Compound	Space group	Theory	Volume per atom [Å3/atom]	measured
eta-carbide Mo3Co3C	-	r²SCAN	12.1	-
cubic Zr3SnO8 (zirconium tin oxide)	P-43m	r²SCAN	11.2	-
Li2SrBr4	C2/m	r²SCAN+rVV10	29.8	-
La3Ni2Ge2	Immm	PBEsol	22.8	-
orthorhombic NdNiAl4 intermetallic	Cmcm	r²SCAN	17.8	-
BaSrMgWO6	P4/nmm	r²SCAN	12.8	-
orthorhombic SiSe2	Ibam	rev-vdW-DF2	27.8	volume = 28.28 Å³/atom (diffraction)
rhombohedral Ge3 Te4	R-3m	r²SCAN+D4	27.4	-
CuN3	I41/amd	r²SCAN+rVV10	11.4	-
theta-Al2O3	-	r²SCAN+rVV10	9.3	volume = 9.37 Å³/atom (diffraction)
orthorhombic Cu2CdGeS4	-	r²SCAN	19.8	volume = 19.85 Å³/atom (diffraction)
trigonal ScHf3N2 (scandium hafnium nitride)	P-3m1	r²SCAN	15.6	-
Ti3Si	P63/mmc	r²SCAN	15.4	-
monoclinic As1 N1 Th1	P2_1/m	r²SCAN	20.9	-
Li3VF6	Pna21	r²SCAN+U	10.0	Li3VF6 (C2/c): volume = 10.46 Å³/atom (diffraction)
cubic UN2 (uranium nitride)	Fm-3m	r²SCAN	12.2	volume = 12.40 Å³/atom (diffraction)